Calculated properties

CrLi2O3 (P-1); r²SCAN+U; atomic volume: 8 Å³/atom
Tl3WO3F3 (R3); r²SCAN+rVV10; atomic volume: 18 Å³/atom
CuTiF6 (P4/mmm); r2SCAN; atomic volume: 15 Å³/atom
Sn3Pd5 (Pbam); PBE; atomic volume: 18 Å³/atom
PtIr2Mg5 (I4/mcm); r2SCAN; atomic volume: 18 Å³/atom
cubic quadruple perovskite Mn7PrO12; r2SCAN; atomic volume: 10 Å³/atom
Pt4Cu3CaO12 (Im-3); r2SCAN; atomic volume: 11 Å³/atom; vs measured: volume 10.50 Å³/atom (diffraction)
WMnPb2O6 (R3m); r²SCAN+U; atomic volume: 14 Å³/atom
NiPtAl3 (P21/m); r2SCAN; atomic volume: 15 Å³/atom
GdNaO2 (R-3m); r2SCAN; atomic volume: 14 Å³/atom; vs measured: GdNaO2 (I41/amd): volume 14.28 Å³/atom (diffraction)
Cr2SiO7 (P1); r²SCAN+U; atomic volume: 12 Å³/atom
SnPtScLi (F-43m); r2SCAN; atomic volume: 17 Å³/atom
SnRhY (P-62m); r2SCAN; atomic volume: 21 Å³/atom
BiAcRa2O6 (R3); r²SCANh; atomic volume: 19 Å³/atom
TlSm2 (P63/mmc); PBE; atomic volume: 30 Å³/atom; vs measured: volume 29.01 Å³/atom (diffraction)
GaNiSi (I4/mmm); r2SCAN; atomic volume: 14 Å³/atom